## Ge1 N8 Si5 [#216], under uniaxial strain of -1.6% in the [111] direction
RS-DDH results
computed energy band gap: 5.0 eV

## CaCo2BP [I4mm]
PET-OMat-S (machine-learned potential) results
atomic volume: 14 Å^3/atom

## Mo-Co-Pt compound Mo2Co5Pt [#38]
EAM (force field) results
remark: doubtful: it relaxed to a cell whose proportions differ from the given one's by over 8%
shear modulus (VRH average): 54.17 GPa
polycrystalline Young's modulus (Hill): 146.6 GPa
highest Γ-point phonon frequency of the simulation cell: 294.3 cm-1
energy of mixing ΔE_mix (reference states: MoCo3 and MoPt3, both in space group P63/mmc): -110.4 meV per atom
ν_H: 0.353
polycrystalline longitudinal sound velocity: 4.631 km s⁻¹

## SrCo2P2 [P3221]
r2SCAN+rVV10 results
E_form: -0.8 eV/atom

## Hg1 S1 Te4 Zn4 [#160], under uniaxial strain of +0.5% in the [1-100] direction
r2SCAN+D3(BJ) results
energy relative to the unstrained structure: 0.126 meV per atom
uniaxial tensile stress (negative in compression): 0.291 GPa

## Ta-Pd-Au-Al compound Ta2PdAuAl2 [#12]
GGA-PBEsol results
min. optical phonon freq. at Γ (imag. as negative): 58.01 cm-1

## Mg2 O6 Sb1 Y1 [#148]
HSE results
remark: doubtful: it includes the strain energy of another functional's geometry
E_form: -2.6 eV/atom

## Zr-V-Ag compound ZrVAg [#129], pressure: 2.5 GPa
GGA-PBEsol results
atomic volume: 17 Å^3/atom

## Ag1 Ba1 F1 Se1 [#129], under uniaxial strain of +3% in the [100] direction
AK13 results
computed energy band gap: 2.5 eV

## Pb2HgSe2Te [P-3m1]
GGA-PBEsol results
remark: doubtful: the cell is unstable against strain in DFT
second-order elastic constant C11: 63.34 GPa
second-order elastic constant C12: 56.50 GPa
second-order elastic constant C13: 45.08 GPa
second-order elastic constant C33: 71.10 GPa
second-order elastic constant C44: 2.04 GPa

## scandium sulfide (ScS) [#194]
r²SCAN results
electronic density of states near the Fermi level (within about 0.2 eV): 0.535 states/eV per atom
average v_F: 4.343 10⁵ m/s
shear modulus (VRH average): 67.03 GPa
polycrystalline Young's modulus (Hill): 165.5 GPa
second-order elastic constant C11: 167.4 GPa
second-order elastic constant C12: 48.21 GPa

## Sb3 Sc4 Se1 [#221]
HSE results
atomic volume: 24 Å^3/atom

## Ti2SSe2Te [P3m1]
rVV10 results
second-order elastic constant C33: 43.66 GPa
second-order elastic constant C44: 11.45 GPa
ν_H: 0.260

## yttrium ruthenium silicide (YRuSi) [#129], same cell size and shape as YFeSi
HSE results
min. optical phonon freq. at Γ (imag. as negative): 156.2 cm-1

## silver aluminum sulfide (AgAlS2) [#156]
r2SCAN-L results
atomic volume: 18 Å^3/atom
experimental value: volume = 18.14 Å³/atom (diffraction)

## ZnHg3Se4 [I-42m]
Stillinger-Weber (force field) results
bulk modulus K: 55 GPa

## Mg2Zn3O5 [I-4m2]
PET-OMat-S+D3(BJ) (machine-learned potential) results
remark: without LO-TO splitting
highest Γ-point phonon frequency: 613 cm-1

## Cd1 Cl2 H2 O2 Sr1 [#156]
mBEEF results
atomic volume: 17 Å^3/atom

## Ba2 Bi1 O5 Sb1 [#4]
r²SCAN results
highest Γ-point phonon frequency of the simulation cell: 650.5 cm-1
energy of mixing ΔE_mix (reference states: Ba2Bi2O5 and Ba2Sb2O5, both in space group P21/c): -8.198 meV per atom

## Ga2 In2 P1 Sb3 [#156]
r2SCANh results
atomic volume: 29 Å^3/atom

## IrCo7 [Fm-3m]
r²SCAN results
electronic density of states near the Fermi level (within about 0.2 eV): 0.720 states/eV per atom
DOS spin polarization near E_F: -54.63 %
largest local spin magnetic moment μ_spin: 1.996 μ_B

## magnesium copper hafnium telluride (MgCu2HfTe4) [#121]
r2SCAN+D3(BJ) results
remark: doubtful
one-third of the trace of the high-frequency dielectric tensor: 8.745
isotropically averaged refractive index n(λ → ∞): 2.957

## MgV2Cl6 [C2/m]
HSE06+D3(BJ) results
remark: not the ground state
atomic volume: 21 Å^3/atom

## Mo2 S4 Te2 W1 [#8], under uniaxial strain of -1% in the [010] direction
rVV10 results
min. optical phonon freq. at Γ (imag. as negative): 84.51 cm-1

## Al5 B2 N5 P2 [#160]
mBEEF results
computed energy band gap: 0.0 eV

## V-Hg compound V3Hg [#223]
rMS-RPBEl results
electronic density of states near the Fermi level (within about 0.2 eV): 1.020 states/eV per atom
DOS spin polarization near E_F: -10.32 %
largest local spin magnetic moment μ_spin: 0.634 μ_B

## S1 Se3 Sn5 Te1 [#160], under uniaxial strain of +1.5% in the [0001] direction, other dimensions fixed
r²SCAN results
remark: doubtful: a control may not isolate what it is meant to, or may not be quite as described
min. optical phonon freq. at Γ (imag. as negative): 29.38 cm-1

## scheelite LuNbO4 [#88]
GGA-PBEsol results
remark: without LO-TO splitting
highest Γ-point phonon frequency: 783 cm-1

## Zr-Au-Cu compound Zr4AuCu [#65]
GGA-PBEsol results
remark: without LO-TO splitting
highest Γ-point phonon frequency: 212 cm-1

## Br1 H4 P1 [#129], +4.5% shear, axes [100] and [001]
LDA results
remark: without LO-TO splitting
highest Γ-point phonon frequency: 2303 cm-1

## BaAg2Se2 [P-3m1]
r²SCAN results
min. optical phonon freq. at Γ (imag. as negative): 39.56 cm-1

## potassium gold phosphide (KAu2P2) [#139]
GGA-PBEsol results
atomic volume: 19 Å^3/atom